Computed values

CH4 in #217, at 0.5 GPa | DFT (LDA) (remark: doubtful: the pseudopotential, basis or grid may have caused an error) | volume 7 Å³/atom
C10H8N6 in #14 | rVV10 | volume 10 Å³/atom [measured: volume = 10.30 Å³/atom (288 K, diffraction)]
BiIn2Ni3 in #191, P6/mmm order with 33% unlike pairs | MACE-MPA-0 (machine-learned potential) | volume 19 Å³/atom
AlNiTi6 in #200, +0.5% biaxial strain in the (001) plane | MEAM (force field) | volume 16 Å³/atom
Pd4MnSc in #216 | DFT-PBEsol | volume 16 Å³/atom
TiSn2S2Se4 in #164 | r2SCAN+rVV10 | volume 24 Å³/atom
Pd5Ba6O15 in #155 | DFT-PBEsol | volume 15 Å³/atom
U in Im-3m | DFT-HSE06 | volume 19 Å³/atom [measured: volume = 22.03 Å³/atom (diffraction)]
Li3Pt3Ca5Sr in #8, at 1 GPa | DFT-r2SCAN | volume 27 Å³/atom
Ir3RuO8 in #71, -2% biaxial strain in the (100) plane | DFT-r2SCAN | volume 10 Å³/atom
VI5 in #2, at 6 GPa | rev-vdW-DF2 | volume 29 Å³/atom
RhAuGeS4 in #74 | DFT-HSE06 | volume 18 Å³/atom
rhombohedral SnCdO3 | DFT (LDA) | volume 13 Å³/atom
Tl2BeGeTe4 in #121, I-42m order with 33% unlike pairs | PET-MAD-S 1.6 (machine-learned potential) | volume 30 Å³/atom
CrMo2WC4 in #8 | MACE-MPA-0 (machine-learned potential) | volume 10 Å³/atom
MgGa2Se4 in P-42m | DFT-HSE06 | volume 25 Å³/atom
Cd4BeS5 in #82 | DFT-PBEsol | volume 22 Å³/atom
Ga6Ni5Mn in #71 | DFT-r2SCAN (remark: not the ground state; doubtful: it relaxed to a cell whose proportions differ from the given one's by over 8%) | volume 12 Å³/atom
PtI3 in P321 | DFT (LDA) (remark: doubtful: it relaxed to a cell whose proportions differ from the given one's by over 8%) | volume 30 Å³/atom
ordered MgS0.2Se0.8 in #71 | MACE-MPA-0 (machine-learned potential) | volume 20 Å³/atom
NbTaN in #129 | BEEF-vdW | volume 13 Å³/atom
L12 Ni3Pt in #221, spins ferromagnetic | OFR2 | volume 12 Å³/atom
Mo2TaO8 in #164 | rev-vdW-DF2 | volume 16 Å³/atom
Zr4C2AsSe in #187 | DFT-r2SCAN | volume 16 Å³/atom